Task: estimate the DFT-PBE result for rhombohedral Zr4CN3 (R-3m).
Answer: density of states within about 0.4 eV of the Fermi level 0.301 states/eV per atom

Q: What does DFT-PBE give for monoclinic Sn3Ge3SeS2Te3(0 1 0) surface (Cm) (18.6 Å slab)?
A: The theoretical band gap is 0.5 eV.

Task: estimate the DFT (LDA) result for trigonal Ga2AsBi (P3m1) (remark: without LO-TO splitting).
Answer: highest zone-center phonon 250 cm⁻¹

Task: estimate the PBE+D3(BJ) result for a neutral sulfur interstitial (S(i)) in hexagonal ordered AlSe0.5S0.5 (P-6m2) (simulation box of 72 atoms).
Answer: theoretical widest gap near the Fermi level 1.257 eV and theoretical gap between filled and empty levels 1.257 eV

In the lab, CoPt (P4/mmm) shows an ordered moment of 1.7 μB (for Co, on a powder).
Q: What does DFT-r2SCAN give for Bh CoPt?
A: The density of states within about 0.2 eV of the Fermi level is 0.871 states/eV per atom, the mean Fermi velocity is 4.167 10⁵ m/s, the spin polarisation near the Fermi level is -64.43 % and the largest spin moment on one atom is 2.146 μB.

Q: What does DFT-PBEsol give for monoclinic BaAg2HfO4(0 1 0) surface (C2/m) (5.1 Å slab)?
A: The mean distance to the nearest neighbour is 2.064 Å, the distance between the film's outermost nuclei is 4.076 Å and the shortest distance between two atoms is 1.926 Å.

Task: estimate the SevenNet-l3i5 (machine-learned potential) result for TiNiSi4 (R-3m).
Answer: bulk modulus 114 GPa

Task: estimate the SevenNet-l3i5 (machine-learned potential) result for monoclinic HgZnSeSO8 (Pm) (remark: doubtful: the cell and its end members may not have kept one structure).
Answer: energy of mixing from HgZnSe2O8 and HgZnS2O8 in the Pm structure -4.504 meV/atom

Q: What does DFT-r2SCAN give for rhombohedral CSi3(11-20) surface (R3m) (9.9 Å slab)?
A: The density of states within about 0.2 eV of the Fermi level is 0.256 states/eV per atom.

Q: What does PBE+D3 give for a neutral P vacancy (next to 2 Al and 2 Ga) in In2GaAl2P5 (Cm) (30-atom cell) (remark: doubtful)?
A: The net spin moment of the cell is 0.288 μB and the largest spin moment on one atom is 0.029 μB.

Task: estimate the DFT (LDA) result for trigonal Zn4SSe2Te(11-20) surface (P3m1) (4.0 Å slab).
Answer: electron affinity 3.0 eV

Q: What does DFT-PBEsol give for monoclinic Cs2PdPt2S4 (C2/m)?
A: The electron effective mass is 1.42 electron masses.

Q: What does PBE+D3(BJ) give for a sheet of SnCuO2 (P4mm) (3 layers)?
A: The work function is 5.1 eV.

Q: What does DFT-PBEsol give for monoclinic Ti7C2N5 (C2/m)?
A: The shortest distance between two atoms is 2.086 Å.

Task: estimate the PBE+D4 result for nitrogen at the carbon position (N(C)) (site 2 of 5) in 15R-SiC (substituted fraction x = 1/20) (remark: doubtful: it includes the strain energy of another functional's geometry).
Answer: substitution energy -0.2 eV

Q: What does HSE06@PBE give for the (010) surface of CdHgZnTe3 (Cm) (6.9 Å film)?
A: The theoretical smallest direct gap is 1.902 eV.

Q: What does DFT-PBE give for a neutral missing oxygen atom (V(O)) (site 3 of 9) in trigonal LaYO3 (P3m1) (pure-element reservoirs, 45-atom supercell) (remark: doubtful: it includes the strain energy of another functional's geometry)?
A: The formation energy is 6.0 eV.

Q: What does DFT-r2SCAN give for monoclinic Sn2Si3GeN8 (Pm)?
A: The density is 4.824 g/cm³, the mean distance to the nearest neighbour is 1.800 Å, the lattice constant a is 7.920 Å, the lattice constant b is 3.091 Å, the lattice constant c is 8.060 Å and the β of the conventional cell is 117.9 °.

Q: What does DFT-PBE give for cubic BaSrZrTiO6 (F-43m)?
A: The electron effective mass is 0.62 electron masses.

In experiments on WP (Pnma), the volume is 14.39 Å³/atom (diffraction).
Q: What does DFT-r2SCAN give for MnP-type WP?
A: The volume is 15 Å³ per atom.

Experiment gives HAlO2 (boehmite, Cmcm) a mean surface energy of 0.5 J/m² (surface enthalpy).
Q: What does DFT-r2SCAN give for the (010) surface of diaspore (HAlO2) (Pnma) (5.7 Å film) (remark: doubtful: it includes the strain energy of another functional's geometry)?
A: The surface energy is 1.6 J/m².

Q: What does DFT-PBE give for cubic LiH(1 1 0) surface (Fm-3m) (18.3 Å slab)?
A: The surface energy is 0.8 J/m².

Task: estimate the DFT-PBE result for orthorhombic BiSbSn2O7 (Imma) (remark: doubtful: the cell and its end members may not have kept one structure).
Answer: energy of mixing from Bi2Sn2O7 and Sb2Sn2O7 in the Fd-3m structure -1.332 meV/atom

Q: What does DFT-PBE give for neutral cadmium on the gallium site (Cd(Ga)) in spinel CdGa2O4 (simulation box of 28 atoms)?
A: The mean outward shift of the defect site's first shell of neighbours is 0.195 Å and the largest shift of a host atom is 0.246 Å.

Q: What does DFT-r2SCAN give for oxygen at the nitrogen position (O(N)) (site 3 of 5) in trigonal Ga6N5P (P3m1) (6.67% O doping)?
A: The lattice constant a is 3.304 Å, the lattice constant c is 16.30 Å, the mean distance from the doped site to its 4 nearest neighbours is 2.068 Å and the change in volume per atom is 1.217 %.

Q: What does TPSS give for a neutral missing zirconium atom (V(Zr)) in monoclinic ordered Hf0.5Zr0.5O2 (Pc) (simulation box of 24 atoms)?
A: The net spin moment of the cell is 2.054 μB and the largest spin moment on one atom is 0.488 μB.

Task: estimate the DFT-PBEsol result for monoclinic Ti2V2CN(1 0 0) surface (C2/m) (6.8 Å slab).
Answer: magnetic moment 0.2 μB per atom

Task: estimate the PBE+D3(BJ) result for Li4MgHg2Ge (R3m).
Answer: density of states within about 0.4 eV of the Fermi level 0.242 states/eV per atom

Measurements on the (110) surface of K (Im-3m) find a work function of 2.39 eV (single crystal, (110) face).
Task: estimate the DFT-PBE result for cubic K(1 1 0) surface (Im-3m) (11.2 Å slab).
Answer: work function 2.4 eV

Task: estimate the DFT-HSE06 result for a two-dimensional structure of rhombohedral BiScSTe2 (R3m) (layer count 2) (remark: doubtful).
Answer: electron affinity 5.8 eV

Task: estimate the DFT (LDA) result for a thin (001)-oriented layer of ordered In0.5Ga0.5Bi (thickness ~15 Å, P replacing the outermost Bi atoms).
Answer: density of states within about 0.2 eV of the Fermi level 0.420 states/eV per atom

Task: estimate the PET-OMAD-S (machine-learned potential) result for rhombohedral Zn2AsBr(11-20) surface (R3m) (8.1 Å slab).
Answer: surface energy 0.2 J/m²